Computed values

TaTiN$_2$ (space group Cmc2$_1$) | PBEsol | density of states within about 0.2 eV of the Fermi level 0.601 states/eV per atom | shear modulus (Hill average) 207.8 GPa | Young's modulus (Hill average) 511.6 GPa | Poisson's ratio (Hill average) 0.231 | longitudinal speed of sound in a polycrystal 7.491 km/s | transverse speed of sound in a polycrystal 4.431 km/s
CaMgZnAl (space group F-43m), at 3 GPa | LDA | density of states within about 0.2 eV of the Fermi level 0.288 states/eV per atom | mean Fermi velocity 9.272 10⁵ m/s
Ti$_3$W (space group Amm2) | WC | density of states within about 0.2 eV of the Fermi level 1.592 states/eV per atom | mean Fermi velocity 2.354 10⁵ m/s
ZnAg$_3$ (space group Pm$\bar{3}$m) | rSCAN | density of states within about 0.2 eV of the Fermi level 0.258 states/eV per atom | mean Fermi velocity 13.10 10⁵ m/s
YAg$_2$Ga$_2$ (space group I4/mmm) | rev-vdW-DF2 | density of states within about 0.2 eV of the Fermi level 0.553 states/eV per atom
Hf$_2$Ge (space group I4/mcm), -1% [110] uniaxial strain | HSE06 | density of states within about 0.2 eV of the Fermi level 0.351 states/eV per atom | energy relative to the unstrained cell 1.407 meV/atom | uniaxial stress, positive in tension -2.126 GPa
SrPtAl (space group P$\bar{6}$2m), with the lattice vectors of CaPtAl | vdW-DF3-opt1 | density of states within about 0.2 eV of the Fermi level 0.498 states/eV per atom
Pt$_2$Zn$_4$AlSi (space group P$\bar{6}$m2) | LDA (VWN) | density of states within about 0.2 eV of the Fermi level 0.162 states/eV per atom
LaAuAl (space group C2/m) | LDA | density of states within about 0.2 eV of the Fermi level 0.634 states/eV per atom
HfTiBS (space group R3m) | r²SCAN+rVV10 | density of states within about 0.2 eV of the Fermi level 0.421 states/eV per atom | mean Fermi velocity 4.032 10⁵ m/s | Drude plasma energy (mean over directions) 3.707 eV | Drude plasma energy (in the basal plane) 4.311 eV | Drude plasma energy (along c) 2.013 eV | resistivity times mean free path, ρλ (mean over directions) 15.58 10⁻¹⁶ Ω m²
Hf$_4$AuSiC$_2$ (space group P$\bar{6}$m2) | HISS | density of states within about 0.2 eV of the Fermi level 0.369 states/eV per atom
VPt$_4$ (space group I4/m) | MS0 | density of states within about 0.2 eV of the Fermi level 1.160 states/eV per atom
HfPdCuGe$_2$ (space group I$\bar{4}$m2) | LDA | density of states within about 0.2 eV of the Fermi level 0.259 states/eV per atom
SrNiCu2 (space group R3m) | SCAN | density of states within about 0.2 eV of the Fermi level 0.453 states/eV per atom | mean Fermi velocity 5.536 10⁵ m/s
SrPtP (space group P-6m2) | HISS | density of states within about 0.2 eV of the Fermi level 0.343 states/eV per atom | mean Fermi velocity 7.753 10⁵ m/s
Ti4O2PSe (space group P-6m2), on the lattice of Ti4C2PSe | LDA | density of states within about 0.2 eV of the Fermi level 0.721 states/eV per atom
antiperovskite Co$_4$N, biaxially strained by +2.4% in the (001) plane | r²SCAN | density of states within about 0.2 eV of the Fermi level 0.932 states/eV per atom | spin polarisation near the Fermi level -79.11 % | largest spin moment on one atom 2.115 μB | energy relative to the unstrained cell 15.67 meV/atom | mean in-plane stress, positive in tension 9.816 GPa [observed: Co4N (Pm-3m): ordered moment = 1.75 μB (film, for Co, 17 K, polarised neutron reflectivity at 0.5 T)]
Ag$_4$IrCu (space group I422) | HSE12s | density of states within about 0.2 eV of the Fermi level 0.244 states/eV per atom
NiCuSb$_2$ (space group P$\bar{3}$m1) | TPSS | density of states within about 0.2 eV of the Fermi level 0.378 states/eV per atom | mean Fermi velocity 7.449 10⁵ m/s
TiPS (space group P4/nmm), with the lattice vectors of ZrPS | optB86b-vdW | density of states within about 0.2 eV of the Fermi level 0.558 states/eV per atom
Ag$_2$Cu (space group I4/mmm) | SCAN | density of states within about 0.2 eV of the Fermi level 0.273 states/eV per atom | mean Fermi velocity 10.97 10⁵ m/s
Mo2GaC MAX phase (space group P63/mmc), +2% biaxial strain in the (0001) plane | HSE06 | density of states within about 0.2 eV of the Fermi level 0.440 states/eV per atom | energy relative to the unstrained cell 6.625 meV/atom | mean in-plane stress, positive in tension 4.493 GPa
Ti$_3$Cu$_4$ (space group I4/mmm), biaxially strained by +2% in the (001) plane | PBEsol+SOC | density of states within about 0.2 eV of the Fermi level 0.545 states/eV per atom | largest spin moment on one atom 0.242 μB | largest orbital moment on one atom, in size 0.003 μB [observed: unstrained Ti3Cu4 (I4/mmm): ordered moment = 0.17 μB (single crystal, for Ti, 5 K, single-crystal neutron diffraction)]
TiWInC (space group P6$_3$mc) | PBEsol | density of states within about 0.2 eV of the Fermi level 0.400 states/eV per atom | shear modulus (Hill average) 112.9 GPa | Young's modulus (Hill average) 279.1 GPa | elastic constant C11 330.9 GPa | elastic constant C12 89.43 GPa | elastic constant C13 112.0 GPa
VTe$_2$ (space group R3m), with the lattice vectors of TaTe$_2$ | mBEEF | density of states within about 0.2 eV of the Fermi level 0.248 states/eV per atom | mean Fermi velocity 1.826 10⁵ m/s | spin polarisation near the Fermi level 85.61 % | largest spin moment on one atom 1.468 μB
YRh$_2$GeAs (space group I4mm) | PBEsol | density of states within about 0.2 eV of the Fermi level 0.558 states/eV per atom | shear modulus (Hill average) 63.51 GPa | Young's modulus (Hill average) 166.8 GPa | elastic constant C11 221.6 GPa | elastic constant C12 89.04 GPa | elastic constant C13 123.0 GPa
Pt$_2$GaSi (space group P4/mmm) | WC | density of states within about 0.2 eV of the Fermi level 0.334 states/eV per atom | mean Fermi velocity 7.971 10⁵ m/s
VGa (space group Cmcm), biaxially strained by -0.75% in the (001) plane | r²SCAN | density of states within about 0.2 eV of the Fermi level 0.456 states/eV per atom | mean Fermi velocity 2.998 10⁵ m/s | energy relative to the unstrained cell 1.085 meV/atom | mean in-plane stress, positive in tension -1.756 GPa
RuGe2 (space group C2/m), +1% uniaxial strain along [100], other dimensions held | r²SCAN+rVV10 | density of states within about 0.2 eV of the Fermi level 0.162 states/eV per atom | energy relative to the unstrained cell 1.611 meV/atom | uniaxial stress, positive in tension 3.361 GPa
L12 Ni$_3$Sn (space group Pm$\bar{3}$m), +1.6% [001] uniaxial strain | HSE06 | density of states within about 0.2 eV of the Fermi level 0.397 states/eV per atom | mean Fermi velocity 2.394 10⁵ m/s | energy relative to the unstrained cell 1.722 meV/atom | uniaxial stress, positive in tension 2.702 GPa
SrAgBi (space group I4$_1$md), under 4 GPa pressure | r²SCAN | density of states within about 0.2 eV of the Fermi level 0.240 states/eV per atom
Hf$_2$PdSi$_2$ (space group Immm), under 3 GPa pressure | r²SCAN+D3(BJ) | density of states within about 0.2 eV of the Fermi level 0.476 states/eV per atom